{"formula": "elemental silver", "experiment": "volume 17.05 Å³/atom (293 K, diffraction)", "xc": "DFT (PBEsol)", "remark": "doubtful", "atomic volume [Å³ per atom]": 16.6}
{"formula": "InBNAs", "sg": "P3m1", "case": "at 2 gigapascals", "xc": "DFT (LDA)", "atomic volume [Å³ per atom]": 13.6}
{"formula": "calcite-type strontium carbonate", "case": "ε_[1-100] = +3%, uniaxial", "experiment": "unstrained SrCO3 (Pnma): volume 12.95 Å³/atom (diffraction)", "xc": "DFT (r2SCAN)", "atomic volume [Å³ per atom]": 14.5}
{"formula": "W6Mo", "sg": "R-3", "case": "+1.5% biaxial strain in the (0001) plane", "xc": "EAM (force field)", "atomic volume [Å³ per atom]": 16.2}
{"formula": "Hg5Se4Te", "sg": "I-4m2", "case": "-3% uniaxial strain along [001]", "xc": "DFT (PBEsol)", "atomic volume [Å³ per atom]": 29.9}
{"formula": "NaNdS2", "sg": "R-3m", "case": "biaxial ε∥ = -1%, (0001) plane", "xc": "DFT (PBE)", "atomic volume [Å³ per atom]": 24.2}
{"formula": "TaTi2Co8Ni", "sg": "Pmm2", "xc": "DFT (PBE)", "atomic volume [Å³ per atom]": 11.8}
{"formula": "In2GaP2As", "sg": "Imm2", "xc": "PET-OMAD-S (machine-learned potential)", "atomic volume [Å³ per atom]": 24.4}